According to r²SCAN, the neutral point defect Sc_Ge in ScAuGe (P6_3mc) (36-atom cell) has an average outward breathing displacement of the defect's nearest neighbours of 0.028 angstrom and a maximum displacement of a host atom from its unrelaxed position of 0.162 angstrom. At the GGA-PBEsol level, a freestanding sheet of ordered PbSe0.75S0.25 shows an average distance from each atom to its closest neighbor of 2.765 angstrom, a geometric thickness (center to center of the outermost atoms) of 2.857 angstrom, a length of lattice vector a of 6.071 angstrom, a mean separation ⟨d⟩ between selenium and its 5 closest neighbors of 2.988 angstrom and a mean separation ⟨d⟩ between sulfur and its 5 closest neighbors of 2.962 angstrom. At the GGA-PBEsol level, YLuAsBi(11-20) (R3m) (8.4 Å film) shows a work function of 3.98 eV. At the GGA-PBEsol level, In2CS (P3m1) (under +1% of biaxial strain in the (0001) plane (on the ordered crystal's own axes)) shows a length of lattice vector a of 3.828 angstrom and a lattice constant c of 6.586 angstrom. According to GGA-PBE, the (001) surface of Hf2TaC3 (I4/mmm) (6.8 Å film) has a work function of 3.52 eV. At the revTPSS level, RuRhAl2 (P4/mmm) shows a calculated band gap of 0.00 eV. According to PET-OMAD-S (machine-learned potential), NaAg3Li4S4 (P-43m) has a shear sound speed (polycrystalline) of 2.070 km s⁻¹ and a θ_D^el of 266.5 K. According to r²SCAN, Si6GeC3Sn2 (Cm) has a V/N of 17.4 Å3/atom. According to GGA-PBE, YAg2 (I4/mmm) has a DOS within ~0.4 eV of E_F of 0.393 states/eV per atom. At the GGA-PBE level, a (001)-oriented surface of open-framework silicon (Si24) (6.3 Å film, hydrogen-capped) shows a calculated E_g (direct) of 0.753 eV. Experimentally, bulk Si (Cmcm) has a smallest direct gap of 1.39 eV (powder, optical absorption edge). According to GGA-PBEsol, the neutral point defect Ir_Li (site 1 of 2) in Li2IrReO6 (R3) (40-atom cell) has a calculated E_LUMO − E_HOMO of 0.000 eV. At the GGA-PBEsol level, the point defect O_N in w-aluminum nitride (under +2.4% of biaxial strain in the (0001) plane, 1 in 24) shows a ΔE_sub of 0.07 eV. According to HSE06@PBE, Ge2N2O(010) (Cmc2_1) (8.7 Å film) has a VBM depth below vacuum of 7.46 eV. At the PBE+U level, Cu2IrOsO6 (R-3) (remark: doubtful: it includes the strain energy of another functional's geometry) shows a formation energy referenced to the R-3c phases of CuOsO3 and CuIrO3 of -17.55 meV per atom. According to GGA-PBEsol, A15 niobium-germanium (Pm-3n) has a length of lattice vector a of 5.099 angstrom. Measurements on it find a = 5.179 Å (A15, nominal composition, annealed at 1350 C, sample contains Nb5Ge3, X-ray diffraction). According to RPBE+D3, a neutral As vacancy (next to 1 Al and 3 Ga) in Ga2AlAs3 (P3m1) (24-atom cell) (remark: doubtful) has a total magnetic moment per cell of 0.330 Bohr magnetons and a highest spin magnetic moment among all atomic sites of 0.041 Bohr magnetons. According to GGA-PBE, the (111) surface of delta-TiH2 (Fm-3m) (12.8 Å film) has a specific surface energy of 1.30 J m-2. At the GGA-PBE level, TiVMnFe (P4mm) shows an avg. Fermi velocity v_F of 3.598 10⁵ m/s. According to LDA (VWN), rock-salt cesium iodide(001) (11.7 Å film) (remark: doubtful: it includes the strain energy of another functional's geometry) has a specific surface energy of 0.11 J m-2. At the HSE level, AlGa5PAs2Sb3 (Pm) (remark: doubtful: the step to a band edge, which was taken from another method's bands, may not hold here) shows a calculated band gap of 0.61 eV. According to HSEsol, the (0001) surface of alpha-quartz SiO2 (P3221) (9.1 Å film) has a calculated band gap of 5.31 eV. When bulk SiO2 (quartz, P3121) is measured, the band gap is 9.0 eV (approximate). According to HSEsol, ordered AlP0.2As0.8 (R3m) has a calculated band gap of 2.03 eV. According to r²SCAN, the (111) surface of HfRh3 (Pm-3m) (11.2 Å film) has a specific surface energy of 2.32 J m-2. According to HSEsol, AlBN2(11-20) (P3m1) (10.0 Å film) has a calculated band gap of 3.83 eV.